Q: What does DD-r²SCANH give for PF<sub>3</sub> (P6<sub>3</sub>)?
A: The calculated band gap is 10.76 eV.

Q: What does SevenNet-0 (machine-learned potential) give for Ga<sub>4</sub>CoIrSc<sub>2</sub> (Amm2) ((001) biaxial strain, ε = +2%)?
A: The energy relative to the unstrained structure is 6.428 meV atom⁻¹ and the mean in-plane stress (negative in compression) is 3.075 GPa.

Q: What does PBEsol give for Na2LaInSe4 (P2/m)?
A: The bulk modulus K is 38 GPa.

Task: estimate the r2SCAN result for Pb2Cu2Cr2TeS5 (Pm) (remark: doubtful: two programs disagree under PBEsol).
Answer: c 8.525 Å

Task: estimate the vdW-DF-C09 result for La<sub>2</sub>LuYO<sub>6</sub> (P-3m1) (remark: doubtful).
Answer: hole conductivity effective mass (directional harmonic mean) 3.917 m0

Task: estimate the r²SCAN+D3(BJ) result for YHCl2 (P63/mmc) (+1% uniaxial strain along [1-100]).
Answer: hole conductivity effective mass (directional harmonic mean) 2.055 m0, energy relative to the unstrained structure 0.650 meV atom⁻¹ and uniaxial stress (tension positive) 1.057 GPa

Task: estimate the r²SCAN+rVV10 result for SnCsI<sub>2</sub>Br perovskite (P4/mmm) (remark: doubtful: it includes the strain energy of another functional's geometry).
Answer: total energy with respect to the Pmmm structure -23.84 meV atom⁻¹

Q: What does MN15-L give for Se<sub>2</sub>S (P2<sub>1</sub>) (P = 8 GPa) (remark: doubtful)?
A: The m<sub>e</sub>* is 0.33 m0.

Task: estimate the r²SCAN+SOC result for Mo<sub>5</sub>WN<sub>3</sub> (P3m1).
Answer: enthalpy of formation -0.27 eV per atom

Q: What does BEEF-vdW give for WTi<sub>3</sub>CN<sub>2</sub> (Imm2) (remark: doubtful: it includes the strain energy of another functional's geometry)?
A: The enthalpy of formation is -1.02 eV per atom.

Experiment gives unstrained Si (Fd-3m) a band gap of 1.1 eV (bulk).
Q: What does HSE06 give for Si (C2/m) ((010) biaxial strain, ε = +3.6%)?
A: The calculated band gap is 1.27 eV.

Task: estimate the LDA result for SiSe (F-43m).
Answer: calculated band gap 0.00 eV

Experiment gives unstrained WN (P-6m2) a volume of 10.23 Å³/atom (diffraction).
Task: estimate the PET-OMAD-S (machine-learned potential) result for δ-WN (P-6m2) (+1.5% uniaxial strain along [0001]).
Answer: average volume per atom 10.2 Å³ per atom

Q: What does r2SCAN give for Ni<sub>4</sub>ZrHf<sub>2</sub>Sb<sub>4</sub> (I-42m)?
A: The a-axis lattice constant is 6.053 Å, the c is 11.94 Å, the mass per unit volume is 8.880 g/cm3 and the average nearest-neighbor distance ⟨d<sub>NN</sub>⟩ is 2.584 Å.

Task: estimate the r²SCAN+rVV10 result for Cu<sub>4</sub>Ca<sub>3</sub>Sr (P3m1).
Answer: enthalpy of formation -0.07 eV per atom

Q: What does LDA give for Ag<sub>4</sub>Au (I4/m)?
A: The bulk modulus K is 158 GPa.

Q: What does LDA give for CrBaF<sub>6</sub> (R-3m) (spin-paired calculation) (remark: doubtful: it includes the strain energy of another functional's geometry)?
A: The ΔE vs. ferromagnetic start is 758.2 meV per Cr atom.

Q: What does rVV10 give for Sn3HfSSe7 (Cm) (+1% uniaxial strain along [010], other dimensions held)?
A: The energy relative to the unstrained structure is 0.847 meV atom⁻¹ and the uniaxial stress (tension positive) is 1.008 GPa.

Q: What does PBEsol give for Gd<sub>2</sub>BaS<sub>3</sub> (C2/m)?
A: The enthalpy of formation is -2.18 eV per atom.

Task: estimate the r2SCAN result for Al<sub>6</sub>PdCo<sub>5</sub> (Cmmm).
Answer: average volume per atom 11.9 Å³ per atom

Task: estimate the MACE-MPA-0 (machine-learned potential) result for CdMgS<sub>2</sub> (P-3m1).
Answer: average volume per atom 19.5 Å³ per atom

Task: estimate the MACE-MPA-0 (machine-learned potential) result for Mg4Pt2GaPb (P-6m2).
Answer: lowest zone-centre optic mode frequency (negative when imaginary) 14.17 cm-1

Q: What does MACE-MPA-0 (machine-learned potential) give for NpFe2Si2 (I4/mmm)?
A: The average volume per atom is 15.1 Å³ per atom.

Q: What does rev-vdW-DF2 give for Mo<sub>2</sub>Ta<sub>2</sub>S<sub>7</sub>Te (P3m1) (ε_[1-100] = -1%, uniaxial)?
A: The average volume per atom is 19.5 Å³ per atom.